With SCAN0, we obtain for wurtzite BeS in P63mc a calculated bandgap of 5.56 eV. When BeS (F-43m) is measured, the band gap is 5.5 eV.
Calculations on tetragonal MgZnBe2Se4 in I-4 with HSE06 yield a calculated bandgap of 3.63 eV.
Calculations on Rh2CdSn3 in Fmmm with HSE06 yield a calculated bandgap of 0.00 eV.
Calculations on tetragonal SrWS4 in I41/a with PBEsol yield a calculated bandgap of 1.07 eV.
With r2SCAN+D3(BJ), we obtain for orthorhombic scandium digermanide in Cmcm (+2% biaxial strain in the (001) plane, other dimensions held) a calculated bandgap of 0.00 eV. Experimentally, unstrained ScGe2 (Cmcm) has a band gap of 0 eV (a metal, no gap).
Calculations on trigonal InGa5P5Sb in P3m1 (on the lattice of InGa5As5Sb) with HISS yield a calculated bandgap of 0.51 eV.
With PBEsol, we obtain for rhombohedral In5NP2As2 in R3m (-2.4% biaxial strain in the (0001) plane, other dimensions held) a calculated bandgap of 0.00 eV.
Calculations on rhombohedral In4Ga3N7 in R3m with HSE06 yield a calculated bandgap of 1.04 eV.
Calculations on orthorhombic V5Pt in Cmmm with r2SCAN+SOC yield a calculated bandgap of 0.00 eV.
With r2SCAN, we obtain for orthorhombic SrCaCl4 in Cmmm a calculated bandgap of 5.97 eV.
Calculations on LaAl2GaN4 in Pmm2 with r2SCANh yield a calculated bandgap of 1.90 eV.
With LDA, we obtain for monoclinic Cs2Pb2STe2 in C2/m a calculated bandgap of 0.84 eV.